Simulation summary

| Compound | Symmetry | System | Functional | Remark | Result | expt. |
|---|---|---|---|---|---|---|
| zincblende CdSe | - | (110) slab, 10.8 Å thick layer | PBE0@PBE | - | EA 3.93 eV | CdSe (hexagonal, P63mc): electron affinity 4.95 eV |
| Nb$_2$Mo$_2$O$_9$N | P1, #1 | pair in the middle configuration | HSE06 hybrid DFT | - | density of states N(E) averaged over approximately E$_F$ ± 0.4 eV 0.135 states/eV per atom | - |
| ZrVO$_4$F | C2/m, #12 | neutral Zr antisite on the vanadium site (Zr$_\text{V}$), 28-site supercell | DD-RSH-CAM | - | calculated energy separation between the highest filled and lowest empty states 3.900 eV; net spin magnetization integrated over the cell 1 μ_B; largest local magnetic moment (spin contribution) 0.497 μ_B | - |
| intermetallic Y$_3$Ir$_2$Pd | Cmmm, #65 | substitutional Co on the Ir site (CoIr), 12.5% Co doping | DFT-LDA | - | density of states N(E) averaged over approximately E$_F$ ± 0.4 eV 0.517 states/eV per atom; spin polarisation near the Fermi level -2.62 %; net spin magnetization integrated over the cell 0.298 μ_B; largest local magnetic moment (spin contribution) 0.377 μ_B | - |
| intermetallic CaMg$_3$Zn$_8$ | Cm, #8 | substitutional Cd on the Mg site (CdMg) (next to 3 Ca, 1 Mg and 12 Zn), 1 of 9 replaced | r2SCAN meta-GGA | - | density of states N(E) averaged over approximately E$_F$ ± 0.4 eV 0.284 states/eV per atom | - |
| MgIrCuAl | F-43m | Ni substituting for Ir, 1 in 8 | r2SCAN meta-GGA | - | lattice parameter a 6.044 Å; average of the 8 shortest interatomic distances from the doping site 2.585 Å; volume change per atom -0.634 % | - |
| beryllium zinc telluride BeZnTe$_2$ | P3m1, #156 | (11$\bar{2}$0) slab, 4.1 Å thick layer | GGA-PBEsol | - | calculated lowest direct band-gap energy E$_{dir}$ 2.821 eV | - |
| intermetallic ScRh$_4$Ga$_3$ | R$\bar{3}$m, #166 | (10$\bar{1}$0) slab, 5.0 Å thick layer | HSE06 hybrid DFT | - | electron work function 4.26 eV | - |
| intermetallic Ti$_3$Ta$_2$NbRu$_6$ | I4/mmm, #139 | neutral Ru vacancy (VRu) (next to 2 Nb, 2 Ta and 4 Ti), 24-atom supercell, referenced to the pure elements | HSE06 hybrid DFT | doubtful: it includes the strain energy of another functional's geometry | E$_f$ 1.87 eV | - |
| sodium chromium fluoride NaCrF$_6$ | R$\bar{3}$, #148 | - | PBEsol+DMFT | - | highest long-lived on-site d-electron moment in the paramagnetic (PM) phase 1.014 μ_B; largest instantaneous d-shell magnetic moment 1.667 μ_B | - |
| β-FeB | Pnma | - | GGA-PBEsol | - | V/N 7.8 Å^3/atom | volume 8.23 Å³/atom (300 K, diffraction) |
| Si3C4 | Imm2 | N substituting for C (site 6 of 8), 6.25% N | HSE06 hybrid DFT | - | density of states N(E) averaged over approximately E$_F$ ± 0.4 eV 0.070 states/eV per atom | - |
| La$_3$PAs$_2$ | Immm, #71 | (010) slab, 12.1 Å thick layer | PET-MAD-S 1.6 (machine-learned potential) | - | specific surface energy 0.63 J m-2 | - |
| intermetallic TaNiGa | P$\bar{6}$2m, #189 | (10$\bar{1}$0) slab, 5.4 Å thick layer | r²SCAN+rVV10 | - | specific surface energy 3.07 J m-2 | - |
| calcium magnesium titanium oxide CaMgTi$_2$O$_6$ | R3, #146 | substitutional Cu on the Mg site (CuMg), 1 of 4 replaced | DFT-LDA | - | net spin magnetization integrated over the cell 1 μ_B; largest local magnetic moment (spin contribution) 0.585 μ_B | - |
| In$_4$AlP$_4$As | Imm2, #44 | substitutional Ru on the In site (RuIn) (site 3 of 4), 1 of 20 replaced | HSE06 hybrid DFT | doubtful | calculated widest gap in the density of states around E$_F$ 0.697 eV | - |
| scandium nitride Sc$_2$N | R$\bar{3}$m, #166 | (11$\bar{2}$0) slab, 8.0 Å thick layer | r2SCAN meta-GGA | - | average nearest-neighbor distance 2.113 Å; separation of the film's two opposite outermost atomic planes 6.530 Å; minimum interatomic distance 2.004 Å | - |
| hafnium nickel silicide Hf$_2$Ni$_{12}$Si$_7$ | P$\bar{3}$, #147 | substitutional As on the Si site (AsSi) (6-fold site), 1 of 14 replaced | HSE06 hybrid DFT | doubtful: the average over energy may be far from the value at the Fermi level itself, and can even change the other way | density of states N(E) averaged over approximately E$_F$ ± 0.4 eV 0.366 states/eV per atom | - |
| intermetallic Ba$_2$PtPd | P2$_1$/m, #11 | (010) slab, 6.9 Å thick layer | LAK | - | calculated lowest direct band-gap energy E$_{dir}$ 0.233 eV | - |
| gallium aluminum selenide GaAlSe$_3$ | Cc, #9 | - | GW (G0W0@HSE06) | - | calculated bandgap 3.10 eV | - |
| Ti5RhCo4 | P4/mmm | - | BEEF-vdW | doubtful: it includes the strain energy of another functional's geometry | formation energy -0.43 eV atom⁻¹ | - |
| TiNb2V | F-43m | - | AM05 | doubtful: it includes the strain energy of another functional's geometry | formation energy 0.08 eV atom⁻¹ | - |
| alpha-HGaO$_2$ | Pnma, #62 | (010) slab, 4.5 Å thick layer | HSE12 | - | EA 4.88 eV | - |
| intermetallic Y$_4$RuCu$_2$Zn | R$\bar{3}$m, #166 | (11$\bar{2}$0) slab, 12.2 Å thick layer | r²SCAN+D3(BJ) | doubtful: it includes the strain energy of another functional's geometry | specific surface energy 1.42 J m-2 | - |